Formula, Symmetry, System, Method, Volume [Å³/atom], measured
tetragonal CoSi2, "I4/mmm, No. 139", at 4 GPa, GGA-PBE, 11.7, CoSi2 (Fm-3m) at ambient pressure: volume 12.87 Å³/atom (diffraction)
MnTe, P63/mmc, -, r²SCAN, 24.5, volume 25.20 Å³/atom (diffraction)
cubic CsF3Pb, -, (001)-plane biaxial strain: -1%, DFT-LDA, 20.6, unstrained CsF3Pb (Pm-3m): volume 22.12 Å³/atom (diffraction)
4H-Ag, P63/mmc, started as P63/mmc, GGA-PBEsol, 16.6, volume 18.04 Å³/atom (diffraction)
rhombohedral BiPtSb, "R3, No. 146", (0001)-plane biaxial strain: -0.5%, GGA-PBE, 25.4, -
NiVTe4, P21/m, +1.2% uniaxial strain along [010], GGA-PBEsol, 23.8, -
monoclinic AgAsAuK4Sb, "Cm, No. 8", -, PET-OMAD-S (machine-learned potential), 30.8, -
wurtzite AsIn, "P6_3mc, No. 186", -, PET-OMat-S (machine-learned potential), 29.7, AsIn (F-43m): volume 27.79 Å³/atom (diffraction)